First-principles data

[PET-MAD-S 1.6 (machine-learned potential)] Hf3SiSe8 (space group C2/m): volume per atom = 24 Å3/atom
[SevenNet-l3i5 (machine-learned potential)] fluorite TiO₂: volume per atom = 9 Å3/atom [lab value: TiO2 (P42/mnm): volume = 10.38 Å³/atom (diffraction)]
[GGA-PBEsol] hexagonal HfMo₂N₃ (space group P6₃/mmc, hexagonal): volume per atom = 10 Å3/atom
[SevenNet-0 (machine-learned potential)] orthorhombic MgCuPCl (space group Pmm2, orthorhombic), +0.75% axial strain in the [100] direction: volume per atom = 21 Å3/atom
[PET-OMAD-S (machine-learned potential)] Tl2SbBi (space group P4/mmm), -1% uniaxial strain along [001]: volume per atom = 29 Å3/atom
[MACE-MPA-0 (machine-learned potential)] trigonal CaMn₂PAs (space group P3m1, trigonal): volume per atom = 18 Å3/atom
[SevenNet-l3i5 (machine-learned potential)] tetragonal MgLu₂O₄ (space group I4/mmm, tetragonal): volume per atom = 12 Å3/atom
[GGA-PBEsol] SnZr2O6 (space group C2): volume per atom = 24 Å3/atom